formula	symmetry	system	method	remark	result	lab value
calcium selenide CaSe2	I4/mmm, #139	+2% uniaxial strain along [001]	r2SCAN+rVV10	without LO-TO splitting	top zone-centre optical mode 265 cm^-1	-
high quartz (silicon(IV) oxide)	-	+4.5% biaxial strain in the (0001) plane	rigid-ion Morse (force field)	without LO-TO splitting	top zone-centre optical mode 1021 cm^-1	unstrained SiO2 (rutile (stishovite), P42/mnm): highest zone-centre phonon 967 cm⁻¹ (Raman scattering)
chromium cadmium oxide Cr7CdO12	Im-3, #204	-	r2SCAN meta-GGA	-	magnetization M 1.0 μB per atom	-
lonsdaleite germanium	-	-	DFT (PBEsol)	-	elastic tensor component C44 38.53 GPa; isotropic Poisson ratio (VRH) 0.210; estimated Vickers hardness (empirical correlation) 7.119 GPa; longitudinal sound velocity vl (polycrystalline) 4.928 km s⁻¹; isotropic aggregate VS 2.985 km s⁻¹; Debye temperature derived from elastic moduli 346.4 K	Ge (Fd-3m): Poisson's ratio 0.207 (isotropic average of measured elastic constants), microindentation hardness 800 kgf/mm² (single crystal), longitudinal speed of sound 5.41 km/s; Ge (cubic, Fd-3m): transverse speed of sound 3.207 km/s (0 K); Ge (diamond, Fd-3m): Debye temperature 370 K (0 K)
Au	Im-3m	-	MACE-MPA-0 (machine-learned potential)	-	cell volume per atom 18 Å³/atom	Au (Fm-3m): volume 16.96 Å³/atom (diffraction)
α-B	R-3m	+1.5% uniaxial strain along [1-100]	AM05	-	frequency of the lowest Γ-point optical mode (negative values denote imaginary frequencies) 485.0 cm^-1	-
Bi4NO4Cl	C2/m, #12	-	DFT (PBEsol)	-	orientationally averaged effective hole mass (harmonic average) 0.940 m₀	-
Li-Tl-Ga-Bi compound LiTl3Ga3Bi	P4mm, #99	+1.2% shear strain between [110] and [001]	SevenNet-0 (machine-learned potential)	-	E_strain -0.803 meV per atom; τ_shear -0.035 GPa	-
NbTe2 (niobium(IV) telluride)	P63/mmc, #194	-	r2SCAN+rVV10	-	D(E) averaged from about 0.2 eV below to about 0.2 eV above EF 0.889 states/eV per atom	-
zinc gallium aluminum oxide Zn6GaAl3O12	Cm, #8	+2% uniaxial strain along [001]	DFT (PBE)	-	lattice constant a 27.95 Å; b-axis length 3.128 Å; cell parameter along the c axis 5.590 Å; ρ 5.003 g/cc; average nearest-neighbor distance 1.950 Å; shortest Al–X distance (X in the first shell) 1.793 Å	-
Mg3ZnO4	Cmmm	-	rigid-ion Morse (force field)	-	isotropic shear modulus μ (Hill approximation) 103.6 GPa; aggregate Young's modulus Y (VRH) 259.1 GPa	-
Nb4Se3	R-3m	on the lattice of Bi4Se3	DFT (PBEsol)	-	D(E) averaged from about 0.2 eV below to about 0.2 eV above EF 0.509 states/eV per atom	-
ZrMo2O8 (zirconium(IV) molybdate)	P-3m1, #164	-	PBE0@PBE	-	calculated energy gap 5.6 eV	-
CuCo2I6	-	sheet	r2SCAN meta-GGA	doubtful	DOS at EF 0.662 states/eV per atom; spin polarisation near the Fermi level 67.61 %; maximum local spin moment 0.916 μB	-
Ba6AgIn	P-6m2	at 1 GPa	DFT (PBEsol)	-	lattice constant a 7.863 Å; ρ 5.544 g/cc; maximum distance from In to its first-shell neighbors 3.934 Å; volume change -5.681 %	-
InB3N2P2	Cm	on the lattice of GaB3N2P2	rev-vdW-DF2	-	average nearest-neighbor distance 1.735 Å; ⟨dNN⟩ (In site, 4-fold coordination) 2.115 Å	-
Co-Ag-Cu compound CoAgCu3	I4mm, #107	+1.6% biaxial strain in the (001) plane	EAM (force field)	-	cell volume per atom 13 Å³/atom	-
GeSiO4	C2	-4.5% uniaxial strain along [001]	DFT (PBE)	-	lattice constant a 4.986 Å; b-axis length 9.096 Å; cell parameter along the c axis 8.131 Å; ρ 2.967 g/cc; average nearest-neighbor distance 1.651 Å; shortest O–X distance (X in the first shell) 1.610 Å	-
MgZnGe2O6	R3, #146	+4.5% biaxial strain in the (0001) plane	DFT (PBEsol)	-	E_strain 49.31 meV per atom; average of the two in-plane principal stresses (tension taken as positive) 17.23 GPa	-
S (elemental sulfur)	P3221, #154	at 1.5 GPa	SCAN	-	electron effective mass 1.10 m₀	-
Sc4HfGeSi2O14	Cm, #8	-	DFT (PBEsol)	-	formation energy -3.2 eV/atom	-
L10 MnGa	P4/mmm, #123	at 3 GPa	DFT (PBE)	without LO-TO splitting	top zone-centre optical mode 269 cm^-1	-
ZrO2	Pca21	+1.2% uniaxial strain along [001]	rigid-ion Morse (force field)	-	E_strain 2.173 meV per atom; uniaxial normal stress (compression negative) 5.146 GPa	-
zirconium copper silicide ZrCuSi2	P4/nmm, #129	-3% biaxial strain in the (001) plane	r2SCAN meta-GGA	-	lattice constant a 3.577 Å; cell parameter along the c axis 9.384 Å; ρ 5.835 g/cc; average nearest-neighbor distance 2.495 Å; shortest Cu–X distance (X in the first shell) 2.372 Å; maximum distance from Cu to its first-shell neighbors 2.529 Å	-